DFT results

| Crystal | Symmetry | Case | experimental value | Functional | Volume per atom [Å³/atom] |
|---|---|---|---|---|---|
| BaSrAu$_{2}$As$_{2}$ | P$\bar{3}$m1 | periodic 1/1 multilayer | - | AM05 | 25.4 |
| Ti$_{2}$Nb$_{2}$MoCo$_{3}$ | P4/mmm | periodic 4/4 multilayer | - | PBEsol | 14.0 |
| CsKV$_{2}$N$_{4}$ | F$\bar{4}$3m | - | - | SevenNet-0 (machine-learned potential) | 18.1 |
| AgNiIn2 | P-6m2 | - | - | WC | 17.9 |
| Ta$_{3}$Ga | Cmcm | - | - | PBEsol | 16.9 |
| Mg$_{2}$Pt$_{2}$AlGa | P$\bar{3}$m1 | periodic 2/2 multilayer | - | PET-OMat-S (machine-learned potential) | 16.5 |
| orthorhombic GeS | Pnma | - | volume = 20.54 Å³/atom (diffraction) | r2SCAN+rVV10 | 21.0 |
| TiCo$_{2}$AsP | P$\bar{3}$m1 | periodic 2/2 multilayer | - | SevenNet-l3i5 (machine-learned potential) | 14.0 |